Relaxed structures from a DFT study of AlN (P63mc) with Se on 6.25% of the N sites (3.0×10²¹ cm⁻³); periodic array of neutral dopants, at the undoped r2SCAN lattice

They can include metastable forms, forms that only their symmetry keeps from distorting, and reference structures, such as a clean host or a free molecule. Many lattices were held, and may come from another functional.

A doped cell (Al16N15Se, net moment 1 μB), relaxed in r2SCAN on the undoped crystal's lattice:
{"group": "P3m1", "cell": {"a": 6.214, "c": 9.958}, "sites": [["Al", "1b", "1/3", "2/3", 0.247], ["Al", "1b", "1/3", "2/3", 0.7523], ["Al", "1c", "2/3", "1/3", 0.0437], ["Al", "1c", "2/3", "1/3", 0.4943], ["Al", "3d", 0.1666, 0.3333, 0.0014], ["Al", "3d", 0.1687, 0.3374, 0.4948], ["Al", "3d", 0.2724, 0.1362, 0.7327], ["Al", "3d", 0.3262, 0.1631, 0.2545], ["N", "1b", "1/3", "2/3", 0.0598], ["N", "1b", "1/3", "2/3", 0.5598], ["N", "1c", "2/3", "1/3", 0.3013], ["N", "3d", 0.1688, 0.3376, 0.3084], ["N", "3d", 0.1704, 0.3408, 0.8131], ["N", "3d", 0.3254, 0.1627, 0.0671], ["N", "3d", 0.3335, 0.1667, 0.5463], ["Se", "1c", "2/3", "1/3", 0.8116]]}
